DFT results

| formula | symmetry | system | method | remark | atomic volume [Å^3/atom] | experiment |
|---|---|---|---|---|---|---|
| Zr2Nb2CN | P3m1 | - | DFT (PBEsol) | - | 14.8 | - |
| Co3Pd2Ge3 | P3m1 | - | DFT (PBEsol) | - | 13.2 | - |
| GaAl4As4Sb | I-4m2 | - | GFN1-xTB (tight binding) | - | 22.9 | - |
| CsGdO2 | P63/mmc | +1.5% biaxial strain in the (0001) plane | MACE-MPA-0+D3(BJ) (machine-learned potential) | - | 19.3 | - |
| VPdAu | Pmmm | +2% uniaxial strain along [001] | DFT (PBEsol) | - | 14.7 | - |
| CuMn2NbO6 | R3 | - | CHGNet 0.3.0 (machine-learned potential) | - | 11.8 | - |
| Ni2CuAl5 | Imm2 | - | r2SCAN meta-GGA | - | 13.1 | - |
| ZnSnCl6 | R-3 | -1.5% biaxial strain in the (0001) plane | HSE06 hybrid DFT | - | 23.1 | - |
| BaNiF6 | R-3m | +3% biaxial strain in the (0001) plane | HSE06 hybrid DFT | - | 14.4 | - |
| MnFe3B4 | C2/m | - | DFT (PBEsol) | - | 7.8 | - |
| LuNiSi | I4_1md | - | DFT (PBEsol) | - | 16.7 | - |
| SmCoSi | P4/nmm | at 6 GPa | r2SCAN meta-GGA | - | 17.3 | - |
| Fe7Co3 | P3m1 | - | MEAM (force field) | - | 11.6 | - |
| CoPdNi | Imm2 | - | MACE-MPA-0 (machine-learned potential) | - | 12.6 | - |
| BaPd2Cd | Pmmn | - | HSE06 hybrid DFT | - | 25.9 | - |
| CH3Cl | Cmc2_1 | at 4.5 GPa | DFT-LDA | - | 8.4 | - |
| Nb11Mo | Immm | - | HSE06 hybrid DFT | - | 17.6 | - |
| B3AlN3As | Pmm2 | - | SCAN+rVV10 | - | 9.9 | - |
| BeK2F4 | I-42m | - | SCAN | - | 16.9 | BeK2F4 (Pnma): volume 14.41 Å³/atom (diffraction) |
| B2 CoGa | Pm-3m | at 10 GPa | vdW-DF3-opt2 | - | 11.1 | CoGa (Pm-3m) at ambient pressure: volume 11.98 Å³/atom (diffraction) |
| Ag2ZnSnS4 | Aem2 | - | MACE-MPA-0 (machine-learned potential) | - | 23.7 | - |
| ordered Mg0.25Cd0.75Se | C2/m | +3% uniaxial strain along [100] | HSE06 hybrid DFT | - | 22.7 | - |
| ordered Mg0.5Cd0.5Se0.5Te0.5 | R3m | - | DFT (PBEsol) | - | 30.2 | - |
| CsCd4Bi3 | P4/mmm | +2.4% uniaxial strain along [110] | PET-MAD-S 1.6 (machine-learned potential) | - | 34.2 | - |
| ordered Ga0.5In0.5CrO4 | P-3m1 | - | r2SCAN meta-GGA | - | 14.7 | - |
| ordered Ta1.25Nb0.75MnIn | I4mm | - | DFT-LDA | - | 16.1 | - |
| Ti4InCN2 | P-6m2 | - | MACE-MPA-0 (machine-learned potential) | - | 12.3 | - |
| EuAu | Cmcm | -0.8% biaxial strain in the (001) plane | PET-OMat-S (machine-learned potential) | - | 27.7 | - |
| Sc2AuTl | P4/mmm | - | r2SCAN meta-GGA | - | 21.2 | - |
| RhIn2 | Fm-3m | - | AM05 | - | 20.7 | - |
| Ba2CoSeO6 | Fm-3m | - | DFT (PBEsol) | - | 12.6 | - |
| Co2MnGa | P4/mmm | started as P4/mmm (form 2) | SevenNet-l3i5 (machine-learned potential) | doubtful: it relaxed to a cell whose proportions differ from the given one's by over 8% | 11.8 | - |